When rock-salt chromium mononitride in No. 225 is calculated with PBE0, the zone-center TO phonon frequency is 417 1/cm.
We ran HSE06+D3 on 1T-vanadium diselenide in No. 164 and found that its local spin moment on V is 1.35 Bohr magnetons.
We ran RPBE on Na₂In₂GeS₆ in No. 9 and found that its lattice parameter along the a axis is 12.489 angstrom, its lattice constant b is 8.230 angstrom, its c is 12.771 angstrom and its unit-cell angle β is 107.96 deg. Experiment gives Na2In2GeS6 (Cc) a = 12.165, b = 7.821, c = 12.236 Å (single crystal, 293 K, single-crystal X-ray diffraction, on the paper's own axes).
We ran optB86b-vdW on GdAlO3 perovskite in Pnma and found that its stiffness matrix element C33 is 370 GPa, its stiffness matrix element C44 is 136 GPa and its stiffness matrix element C66 is 150 GPa.
When Bi₁₂GeO₂₀ in No. 197 is calculated with DFT-PBEsol, the enthalpy of formation is -1.31 eV/atom.
We ran PET-OMat (a learned potential that was trained on PBE), at its own relaxed structure and not DFT's on hexagonal P4O10 in R3c and found that its enthalpy of formation is -1.94 eV/atom. As measured, P4O10 (R3c) has a formation enthalpy of -2.2091 eV/atom (hexagonal, 298.15 K, relative to white P).
When B1 niobium monocarbide is calculated with DFT-PBEsol, the rigidity modulus μ of the isotropic aggregate is 217 GPa, the effective isotropic Young modulus Y is 532 GPa, the ν_iso is 0.224, the stiffness matrix element C11 is 718 GPa, the stiffness matrix element C12 is 124 GPa and the stiffness matrix element C13 is 124 GPa. In the lab, it shows a shear modulus of 198 GPa (room-temperature experiment of Brown et al. 1966), a Young's modulus of 580 GPa, a Poisson's ratio of 0.22 (298 K), a C11 of 620 GPa (rock salt, single crystal) and a C12 of 200 GPa (rock salt, single crystal).
We ran DFT-r2SCAN on seligmannite PbCuAsS₃ (geometry optimized at the r²SCAN-D4 level) (remark: of the electrons alone, at long wavelengths) and found that its refraction index is 2.93 and its refractive index anisotropy (Δn) is 0.0893.
When marcasite FeTe2 in Pnnm is calculated with HSE06+D3, the enthalpy of formation is -0.15 eV/atom. Experimentally, it has a formation enthalpy of -17.2 kcal/mol (298 K).
We ran DFT-PBE on tantalum metal in No. 229 and found that its stiffness matrix element C33 is 265 GPa, its stiffness matrix element C44 is 75.5 GPa and its stiffness matrix element C66 is 75.5 GPa. Experimentally, it has a C44 of 82.6 GPa (single crystal).
We ran r2SCAN0 on Ruddlesden-Popper Ba₃Zr₂S₇ in No. 136 and found that its enthalpy of formation is -2.29 eV/atom.
We ran vdW-DF-cx on cubic trivanadium silicide and found that its enthalpy of formation is -0.49 eV/atom. As measured, V3Si (Pm-3n) has a formation enthalpy of -36 kcal/mol (298 K).
We ran r2SCAN+D4 on α-trimanganese tetraoxide and found that its volume is 11.1 Å³ per atom. When it is measured, the volume is 11.22 Å³/atom (diffraction).
We ran DFT-r2SCAN on Ce2O3 in P-3m1 and found that its lattice parameter along the a axis is 3.872 angstrom and its c is 6.066 angstrom. When Ce2O3 (P-3m1) is measured, a = 3.9, c = 6.1 Å (hexagonal).
When Ni₂TiIn in No. 225 is calculated with r2SCANh, the local spin moment on Ni is 0.00 Bohr magnetons and the local spin moment on Ti is 0.00 Bohr magnetons.
When CeRhAs in No. 62 is calculated with OFR2, the bulk modulus B is 114 GPa. In the lab, it shows a bulk modulus of 70 GPa (250 K, synchrotron powder XRD in a diamond anvil cell to 2.5 GPa).
We ran DFT-PBE on pyrite-type RhSe2 in Pa-3 and found that its volume is 18.8 Å³ per atom. Measurements on it find a volume of 17.84 Å³/atom (diffraction).
When sodium ferrite in No. 33 is calculated with optB86b-vdW, the local spin moment on Fe is 3.21 Bohr magnetons. Experiment gives NaFeO2 (Pna21) an ordered moment of 4.2 μB (β, for Fe, 290 K).
We ran revTPSS on hcp hafnium in No. 194 and found that its lattice parameter along the a axis is 3.164 angstrom and its c is 5.009 angstrom. In the lab, it shows a = 3.206, c = 5.087 Å (α, hcp, 298 K).
When alpha-chromium metal is calculated with BLYP, the local spin moment on Cr is 1.17 Bohr magnetons. When it is measured, the ordered moment is 0.4 μB (for Cr, bulk).
When beta-brass (CuZn) in No. 221 is calculated with PBE+D3, the lattice parameter along the a axis is 2.910 angstrom. Measurements on it find a = 2.956 Å (CsCl type (B2)).
When fluorite cerium dioxide is calculated with HSE06+D3, the optical dielectric constant is 5.68. In the lab, CeO2 (Fm-3m) shows an electronic permittivity of 5.31 (single crystal, transmissivity and reflectivity).
When Pb₃Bi(PO₄)₃ in No. 9 is calculated with vdW-DF3-opt2, the lattice parameter along the a axis is 10.421 angstrom, the lattice constant b is 14.703 angstrom, the c is 9.016 angstrom and the unit-cell angle β is 125.22 deg.
We ran DFT (LDA) on lead tetraborate in No. 31 and found that its enthalpy of formation is -2.60 eV/atom. When it is measured, the formation enthalpy is -683 kcal/mol (polycrystal, 298 K, solution calorimetry).